Computed values

BaZnF4 in Cmc2_1, No. 36, +1% [100] uniaxial strain, lateral dimensions fixed / HSE06@PBE / theoretical band gap 7.10 eV
NbMoSe4, sheet, +0.8% biaxial strain in its plane / PET-MAD-S 1.6 (machine-learned potential) / energy relative to the unstrained cell 1.420 meV/atom / mean in-plane stress, positive in tension 0.831 N/m
NbNi3 in Pmmn, No. 59, biaxially strained by -3% in the (001) plane, cell otherwise fixed / DFT (PBE) / mean distance to the nearest neighbour 2.475 Å / shortest distance from Nb to its first shell of neighbours 2.484 Å / longest distance from Nb to its first shell of neighbours 2.619 Å
chalcopyrite CuInSe2, ε_[110] = +0.8%, uniaxial / HSE06 hybrid DFT / theoretical band gap 0.74 eV [measured: unstrained CuInSe2 (chalcopyrite, I-42d): band gap = 1.01 eV (300 K)]
rock-salt ScN in Fm-3m / DFT (PBE) / volume 11.5 Å³ per atom [measured: volume = 10.94 Å³/atom (diffraction)]
Zn2In2O5 in P6_3/mmc, No. 194, biaxially strained by +3% in the (0001) plane / PBE0@PBE / theoretical band gap 2.92 eV [measured: Zn2In2O5 (phase not stated): band gap = 2.9 eV (3.6e+20 carriers per cm³)]
Bi2Te2ClI in P3m1 / PET-OMAD-S+D3(BJ) (machine-learned potential) / volume 32.2 Å³ per atom
TaZrC2 in P4/mmm, No. 123 / DFT (PBE) / density of states within about 0.2 eV of the Fermi level 0.290 states/eV per atom / mean Fermi velocity 7.466 10⁵ m/s / shear modulus (Hill average) 201.2 GPa / Young's modulus (Hill average) 484.2 GPa / elastic constant C11 520.9 GPa / elastic constant C12 178.6 GPa
PtAg3 in Cmmm, No. 65, constrained to the CoAg3 lattice / DFT (PBEsol) / theoretical band gap 0.00 eV
Cd6S2Se3Te in P3m1 / DFT-LDA / formation energy -0.54 eV per atom
CdMnTe2 in Cmmm, No. 65, biaxially strained by +1% in the (100) plane / DFT (PBE) / largest spin moment on one atom 4.073 μB / energy relative to the unstrained cell 1.437 meV/atom / mean in-plane stress, positive in tension 0.905 GPa
wurtzite AlAs in P63mc / r²SCAN0 / theoretical smallest direct gap 3.487 eV [measured: AlAs (zincblende, F-43m): smallest direct gap = 2.95 eV (300 K)]
MnFeCo4Ni2 in P3m1, No. 156, biaxially strained by -1% in the (0001) plane / WC / net magnetic moment 1.06 μB per atom
NiPt3Si4 in I4mm, No. 107 / DFT (PBEsol) (remark: doubtful: it includes the strain energy of another functional's geometry) / formation energy -0.59 eV per atom
MgRuO3 in R-3, No. 148 / DFT (PBEsol) (remark: doubtful: it includes the strain energy of another functional's geometry) / formation energy -1.63 eV per atom
WSeTe, sheet, +2.4% biaxial strain in its plane / DFT-LDA (remark: doubtful) / ionization potential 5.63 eV